{"compound": "SbRuO3", "space_group": "Pm-3m, #221", "method": "MACE-MPA-0 (machine-learned potential)", "volume [Å³/atom]": 12.5}
{"compound": "PbCN2", "space_group": "P63/mmc", "experimental value": "PbCN2 (Pna21): volume 15.75 Å³/atom (diffraction)", "method": "WC", "volume [Å³/atom]": 17.5}
{"compound": "NbCo2", "space_group": "P63/mmc", "system": "-1.5% biaxial strain in the (10-10) plane", "experimental value": "unstrained NbCo2 (Fd-3m): volume 12.95 Å³/atom (diffraction)", "method": "r2SCAN meta-GGA", "remark": "doubtful", "volume [Å³/atom]": 13.0}
{"compound": "InS", "space_group": "Pnnm, #58", "experimental value": "volume 23.29 Å³/atom (diffraction)", "method": "MACE-MPA-0 (machine-learned potential)", "volume [Å³/atom]": 24.9}